First-principles data

SevenNet-l3i5 (machine-learned potential) predicts that layered perovskite Sr2RuO4 in I4/mmm (-2.4% biaxial strain in the (001) plane) has a volume of 13.7 Å³ per atom. Measurements on unstrained Sr2RuO4 (I4/mmm) find a volume of 13.56 Å³/atom (diffraction).
PBEsol gives Ag3 Cu2 Ni1 Sn2 in #38 a lattice constant a of 4.445 Å, a lattice constant b of 5.656 Å, a lattice constant c of 10.10 Å, a density of 9.765 g/cm³ and a mean distance to the nearest neighbour of 2.697 Å.